| Crystal | Space group | Case | measured | Functional | V/N [A^3/atom] |
|---|---|---|---|---|---|
| scandium gold germanide ScAuGe | P6<sub>3</sub>mc, hexagonal | 2.5 GPa | ScAuGe (P63mc) at ambient pressure: volume 18.34 Å³/atom (diffraction) | r2SCAN | 18.3 |
| β-AlLi | Fd-3m, cubic | 20 GPa | - | PET-MAD-S 1.6 (machine-learned potential) | 12.0 |
| SiSn | P-6m2 | +1.5% biaxial strain in the (0001) plane | - | r2SCAN | 27.8 |
| lithium antimonide Li<sub>3</sub>Sb | Fm-3m, cubic | ε<sub>biax</sub> = +0.8% in the (001) plane | unstrained Li3Sb (Fm-3m): volume 17.64 Å³/atom (diffraction) | CHGNet 0.3.0 (machine-learned potential) | 17.5 |
| Au | - | ε<sub>biax</sub> = -1.5% in the (110) plane | unstrained Au (Fm-3m): volume 16.88 Å³/atom (293 K, diffraction) | MACE-MPA-0 (machine-learned potential) | 18.0 |
| scandium gallium nitride Sc<sub>2</sub>GaN<sub>3</sub> | P-3m1, trigonal | - | - | LDA | 10.3 |
| delta-Al<sub>3</sub>Ni<sub>2</sub> | - | - | - | PBEsol | 13.5 |
| RuRh | R-3m | - | - | PET-OMAD-S (machine-learned potential) | 13.4 |
| WC-type MoP | - | +0.8% [0001] uniaxial strain | unstrained MoP (P-6m2): volume 14.35 Å³/atom (diffraction) | PET-OMAD-S (machine-learned potential) | 14.1 |
| As<sub>4</sub>BGa<sub>3</sub> | P-43m, cubic | - | - | PBE+D4 | 20.2 |
| hcp Hf | P6<sub>3</sub>/mmc, hexagonal | - | volume 22.35 Å³/atom (diffraction) | revPBE | 22.8 |
| magnesite (MgCO3) | R-3c | +1.6% biaxial strain in the (10-10) plane | unstrained MgCO3 (R-3c): volume 9.31 Å³/atom (diffraction) | LDA | 9.3 |
| Rb | Im-3m, cubic | - | volume 87.10 Å³/atom (5 K, diffraction) | r2SCAN | 94.6 |
| gallium arsenide GaAs | - | ε<sub>biax</sub> = -1.5% in the (111) plane | unstrained GaAs (F-43m): volume 22.59 Å³/atom (diffraction) | r2SCAN+rVV10 | 22.0 |
| W<sub>2</sub>Nb intermetallic | P-3m1, trigonal | - | - | PBEsol | 16.2 |
| Heusler HfNi2Al | Fm-3m | - | - | PET-OMAD-S (machine-learned potential) | 13.7 |